In experiments on unstrained GaN (P63mc), the volume is 11.52 Å³/atom (diffraction).
Q: What does HISS give for rock-salt GaN (Fm-3m) (+4.5% (110) biaxial strain)?
A: The atomic volume is 9.8 Å^3/atom.